First-principles data

Within DFT (PBEsol), Co₅Ge₆RuZr (Cmm2) (+1.5% (010) biaxial strain) is found to have a near-Fermi-level density of states (DOS, window half-width ≈ 0.4 eV) of 0.802 states/eV per atom, a strain energy of 7.187 meV per atom and a mean in-plane stress σ∥ (positive = tensile) of 5.639 GPa.
Within DFT (PBE), Bi₂Sn₃ (Pn-3m) is found to have a cell length a of 7.321 Å, a density of 6.551 g/cm^3, a mean NN distance of 3.170 Å, a distance from bismuth to the closest atom in its first coordination shell of 3.170 Å and a longest Bi–neighbour distance in the first coordination sphere of 3.170 Å.
Within MACE-MPA-0 (machine-learned potential), Co₂Fe₂Pt (I4mm) (remark: doubtful: it relaxed to a cell whose proportions differ from the given one's by over 8%) is found to have an E_form of -0.06 eV/atom.
Within DFT (PBEsol), AlGa₂InSb₄ (Pmm2) (-2.25% (100) biaxial strain) is found to have an average volume per atom of 29.3 Å^3/atom.
Ca2PtZn (Amm2) (+0.8% uniaxial strain along [010]) was studied in PET-MAD-S 1.6 (machine-learned potential), where its average volume per atom equals 24.4 Å^3/atom.
O₄ScTa (Cmc2₁) (at a pressure of 10 GPa) was studied in DFT (r2SCAN), where its cell length a equals 3.704 Å, its length of lattice vector b equals 14.95 Å, its lattice constant c equals 5.094 Å, its density equals 6.828 g/cm^3 and its mean NN distance equals 1.933 Å.
CrF₉Fe₂ (P-3m1) was studied in DFT (r2SCAN), where its magnetization M equals 0.00 Bohr magnetons per atom.
Within DFT (LDA), LiMoN2 (R3m) is found to have a near-Fermi-level density of states (DOS, window half-width ≈ 0.2 eV) of 0.634 states/eV per atom and a Fermi velocity averaged over the Fermi surface of 2.972 10⁵ m/s.
Within DFT (PBEsol), HCrO2 (Pm) (-1.2% uniaxial strain along [001]) is found to have an average volume per atom of 8.3 Å^3/atom. As measured, unstrained HCrO2 (Pmn21) has a volume of 7.82 Å³/atom (diffraction).
Within DFT (PBE), ordered Ge₀.₂₅Si₀.₇₅C (P3m1) (in the unit cell of SnSi₃C₄) is found to have an arithmetic mean of the Voigt and Reuss shear moduli of 156.4 GPa, an aggregate Young's modulus Y (VRH) of 341.8 GPa, an elastic stiffness constant C11 of 369.6 GPa, an elastic stiffness constant C12 of 45.24 GPa and an elastic stiffness constant C13 of 10.00 GPa.
LaAl2BiO6 (R32) was studied in DFT (PBE) (remark: doubtful: it includes the strain energy of another functional's geometry), where its E_form equals -2.80 eV/atom.
Within DFT (PBEsol), MnTe₂Zn (Cm) is found to have a cell length a of 7.357 Å, a length of lattice vector b of 4.323 Å, a lattice constant c of 7.544 Å, a density of 5.494 g/cm^3, a mean NN distance of 2.625 Å and a lattice parameter β (conventional cell) of 108.9 degrees.
Within DFT (LDA), LiO₂Sc (P4₁2₁2) is found to have a hole effective mass mh* harmonically averaged over directions of 4.308 m_e.
Cl₂ILi (R-3m) was studied in DFT (LDA) (remark: doubtful), where its lowest zone-center optical phonon frequency (negative if imaginary) equals -146.1 cm⁻¹.
Within DFT (PBE), Hf2Sn2S7Se (Cm) (remark: doubtful) is found to have a hole effective mass mh* harmonically averaged over directions of 0.572 m_e.
GeSi7 (I-42m) was studied in mBJ, where its theoretical band gap equals 1.22 eV.
N₈Si₃Ti₃ (P-6) was studied in PET-OMat-S+D3(BJ) (machine-learned potential), where its average volume per atom equals 12.1 Å^3/atom.
alpha-FeO₄S (under uniaxial strain of -1.2% in the [100] direction) was studied in PBE+U, where its magnetization M equals 0.67 Bohr magnetons per atom.
Co₂Ni₂Pd (R-3m) (at a pressure of 20 GPa) was studied in DFT (PBEsol), where its theoretical band gap equals 0.00 eV.
Within SevenNet-0 (machine-learned potential), AlBIn₂N₄ (P3m1) is found to have an average volume per atom of 12.3 Å^3/atom.
Within DFT (PBE), CoGePt₃Si₃ (Pm) is found to have an E_form of -0.58 eV/atom.
trigonal Te (-1% (0001) biaxial strain) was studied in PBE+D3+SOC, where its average volume per atom equals 33.5 Å^3/atom. In the lab, unstrained Te (P3121) shows a volume of 34.00 Å³/atom (diffraction).
A two-dimensional structure of Bi₂GeTe₄ (+1.6% in-plane biaxial strain) was studied in DFT (PBEsol), where its lowest zone-center optical phonon frequency (negative if imaginary) equals 30.88 cm⁻¹.
Within DFT (PBEsol), BeCd₂HgSe₄ (Pmm2) is found to have a cell length a of 4.096 Å, a length of lattice vector b of 8.259 Å, a lattice constant c of 5.929 Å, a density of 6.213 g/cm^3 and a mean NN distance of 2.438 Å.
C₃MoNbTa (P3m1) was studied in vdW-DF, where its near-Fermi-level density of states (DOS, window half-width ≈ 0.2 eV) equals 0.485 states/eV per atom.
Within PET-OMat-S (machine-learned potential), FeTaN2 (P-6m2) is found to have an arithmetic mean of the Voigt and Reuss shear moduli of 73.48 GPa, an aggregate Young's modulus Y (VRH) of 201.6 GPa, an elastic stiffness constant C11 of 510.4 GPa, an elastic stiffness constant C12 of 178.2 GPa, an elastic stiffness constant C13 of 105.8 GPa and an elastic stiffness constant C33 of 556.0 GPa.
Within DFT (r2SCAN), N₂TiW (P-6m2) (at a pressure of 2 GPa) is found to have a theoretical band gap of 0.00 eV.
Ca2GaSn (Amm2) was studied in PET-OMAD-S (machine-learned potential), where its E_form equals -0.62 eV/atom.
CaCoO2 (P4/mmm) was studied in rigid-ion Morse (force field) (remark: doubtful: it relaxed to a cell whose proportions differ from the given one's by over 8%), where its average volume per atom equals 12.2 Å^3/atom.
Within PBE+U, F₉Ni₂PbTl (C2/c) is found to have a magnetization M of 0.00 Bohr magnetons per atom.
Within DFT (PBEsol), Ge2ZrSiO6 (Pmm2) is found to have an average volume per atom of 12.1 Å^3/atom.
Within DFT (PBE), CdMgO₄Zn₂ (Pm) is found to have a density of 4.070 g/cm^3, a mean NN distance of 1.957 Å, a cell length a of 5.250 Å, a length of lattice vector b of 3.226 Å, a lattice constant c of 8.135 Å and a lattice parameter β (conventional cell) of 101.1 degrees.